First-principles data

crystal & symmetry & case & theory & remark & result & expt. \\
\hline
chalcopyrite CdSiAs$_{2}$ & - & - & GGA-PBE & - & net moment 0.00 μB per atom & - \\
Ba3SrCa2W2O12 & P1 & - & r²SCAN & - & volume 14.6 Å³ per atom & - \\
cubic Sc$_{3}$TlB & Pm$\bar{3}$m & compare: mixture & RPBE & - & volume in RPBE 21.24 Å³ per atom; formation energy in RPBE -0.341 eV per atom & volume 18.47 Å³/atom (diffraction) \\
cubic Fe$_{3}$Pt & Pm$\bar{3}$n & non-spin-polarized & GGA-PBE & - & computed band gap 0.00 eV & - \\
orthorhombic LiBO$_{2}$ & Pna2$_{1}$ & - & HSE & without LO-TO splitting & top optical phonon 1144 cm⁻¹ & - \\
trigonal Ti$_{4}$Ni$_{9}$Pd$_{3}$ & P$\bar{3}$m1 & - & r²SCAN & - & volume 12.3 Å³ per atom & - \\
rhombohedral TlI & R$\bar{3}$ & - & r2SCAN+rVV10 & - & net moment 0.00 μB per atom & - \\
orthorhombic BiSBr & Pnma & - & G0W0 with spin-orbit coupling & - & computed band gap 2.32 eV & optical gap 1.96 eV (optical absorption) \\
monoclinic AgCu(NO$_{2}$)$_{2}$ & C2/m & - & HSE & - & computed band gap 1.77 eV & - \\
Ti4CoNi5Sn4 & I-42m & - & GGA-PBEsol & - & largest atomic moment 1.10 μB; magnetisation 0.00 T; size of the spin polarisation at Fermi level 0.0 %; lead of parallel spins over the best other order -26 meV per magnetic atom & - \\
tetragonal Li$_{2}$GeTcO$_{5}$ & P4/nmm & - & r2SCAN+rVV10 & - & energy of formation -1.93 eV per atom & - \\
orthorhombic MnCo$_{3}$B$_{2}$ & Fmm2 & - & r²SCAN & - & volume 8.9 Å³ per atom & - \\